Computed values

- Ni₂PtAl₃ (P3m1): HSE03 average volume per atom 13.5 A^3/atom
- Te (P3121), -1.2% uniaxial strain along [0001]: PBEsol (remark: doubtful: it relaxed to a cell whose proportions differ from the given one's by over 8%) average volume per atom 31.7 A^3/atom [measured: unstrained Te (P3121): volume = 34.00 Å³/atom (diffraction)]
- Pd3Ag2Cu2 (C2/m): HSE06 average volume per atom 14.9 A^3/atom
- Ba₃In₂As₂P₂ (Cm), under biaxial strain of +1.5% in the (001) plane: SOGGA (remark: doubtful: it relaxed to a cell whose proportions differ from the given one's by over 8%) average volume per atom 29.5 A^3/atom
- MgHg₂Te₃ (Cc): SevenNet-0 (machine-learned potential) average volume per atom 36.2 A^3/atom
- Au₂AsPS₈ (P4̄): TM average volume per atom 21.3 A^3/atom
- MoSn₃S₄Se₄ (P3m1): rev-vdW-DF2 average volume per atom 23.4 A^3/atom
- Pd (Im-3m): r²SCAN average volume per atom 15.1 A^3/atom [measured: Pd (Fm-3m): volume = 14.71 Å³/atom (diffraction)]
- tetragonal CaTiO₃ perovskite, +0.75% [110] uniaxial strain: PBEsol average volume per atom 11.1 A^3/atom [measured: unstrained CaTiO3 (I4/mcm): volume = 11.76 Å³/atom (298 K, diffraction)]
- PrFe2C2 (I4/mmm): optPBE-vdW (remark: doubtful) average volume per atom 11.8 A^3/atom
- MgZrCoIn (F4̄3m): PET-OMat-S (machine-learned potential) average volume per atom 17.3 A^3/atom
- anatase (TiO₂): HSE06 average volume per atom 11.3 A^3/atom [measured: volume = 11.17 Å³/atom (diffraction)]